Computed values

According to r2SCAN+rVV10, P4/mmm BaNb4O6(001) on F-43m ZnSe(100), fit 2 has a shortest distance across the interface of 1.94 angstrom and an interface dipole barrier of -1.89 eV. According to r2SCAN+rVV10, the Ir(110)/Cu2SiSe3(010) interface has a shortest distance across the interface of 2.38 angstrom and an interface dipole barrier of 0.289 eV. At the r2SCAN+rVV10 level, the LiB3O5(210)/ZnO(11-20) interface shows a separation work of 1.06 J/m2, a shortest distance across the interface of 1.40 angstrom and an interface dipole barrier of 0.431 eV. According to hybrid DFT (HSE06), chalcopyrite CdSiAs2 [I-42d] has a computed band gap Eg of 1.51 eV. Measurements on it find a band gap of 1.6 eV. According to r2SCAN+rVV10, 1L-WSi2N4/1L-HfNI has an interface binding energy of 18.2 meV/Å², an interlayer separation of 3.52 angstrom and an interfacial dipole step ΔV of -0.0777 eV. According to r2SCAN+rVV10, the Ba4As2O(101)/ZnSiO3(100) interface, lattice match 2 has a separation work of 2.09 J/m2, a shortest distance across the interface of 2.33 angstrom and an interface dipole barrier of -0.823 eV. According to r2SCAN+rVV10 with HSE06 band edges, AgLaOS(001) deposited on ZnGa2Te4(100) has a valence band lineup (film measured from the substrate) of -0.306 eV and a conduction band lineup (film measured from the substrate) of 0.548 eV. According to DFT (r2SCAN), Ni2Ir [Cmcm] has a compression modulus of 239 GPa. According to r2SCAN+rVV10, the Cu6Sn5(100)/Ru(0001) interface has a separation work of 3.18 J/m2, a shortest distance across the interface of 2.50 angstrom and a contact potential difference Φ(film) − Φ(substrate) of -0.575 eV. According to r2SCAN+rVV10 with HSE06 band edges, Sr3V2O8(0001) with a NbGe2(0001) overlayer (remark: this method failed a lab check: a barrier's change between two metals on one substrate) has an n-SBH of 0.985 eV and a p-SBH of 4.25 eV. At the r2SCAN+rVV10 level, P42/mmc PtS(112) on R-3c Al2O3(0001), fit 2 shows a separation work of 1.17 J/m2, a shortest distance across the interface of 2.27 angstrom and an interface dipole barrier of 0.0616 eV. At the DFT (r2SCAN) level, Zr5Si3 deposited on Si(100), with interfacial Pt shows an interface energy of 0.539 J/m2. At the r2SCAN+rVV10 level, the WN(10-10)/NaInSe2(10-14) interface (remark: this method failed a lab check: work of separation) shows a separation work of 0.470 J/m2. According to r2SCAN+rVV10, the NiTe2(0001)/GeSb2Te4(0001) interface, lattice match 2 has a shortest distance across the interface of 3.52 angstrom and an interface dipole barrier of 0.188 eV. According to r2SCAN+rVV10, Cu2SiTe3 [Imm2, #44] has a compression modulus of 62 GPa. At the DFT (r2SCAN) level, L12 zirconium trialuminide shows a shear modulus of 75 GPa and a Young's modulus E of 184 GPa. In the lab, ZrAl3 (I4/mmm) shows a Young's modulus of 200 GPa (295 K, Berkovich nanoindentation).